DFT results

With DFT-PBEsol, we obtain for a (110)-oriented Bi2Si2O7 surface (C2/m) (t_film = 5.6 Å) a computed band gap of 2.66 eV.

With DFT-HSE06, we obtain for VO2 (I4/m) (remark: doubtful) a computed band gap of 1.13 eV. Experimentally, VO2 (monoclinic M1, P21/c) has a band gap of 0.6 eV.

With DFT-HSE06, we obtain for a (100)-oriented Pt5Rh surface (Cmmm) (t_film = 3.9 Å) a computed band gap of 0.00 eV.

Calculations on a (10-10)-oriented Zn3Cu2AuHf3 surface (P-62m) (t_film = 12.0 Å) with BEEF-vdW yield a computed band gap of 0.00 eV.

Calculations on a (100)-oriented Al8In surface (I4/mmm) (t_film = 4.4 Å) with DFT-PBEsol yield a computed band gap of 0.00 eV.

With DFT-PBEsol, we obtain for AgScAs2 (P4/nmm) a computed band gap of 0.00 eV.

Calculations on a (11-20)-oriented ZrHfSbAs surface (P-6m2) (t_film = 5.8 Å) with DFT-HSE06 yield a computed band gap of 0.00 eV.

Calculations on a (100)-oriented AlAgZr2 surface (I4/mmm) (t_film = 6.4 Å) with DFT-r2SCAN yield a computed band gap of 0.00 eV.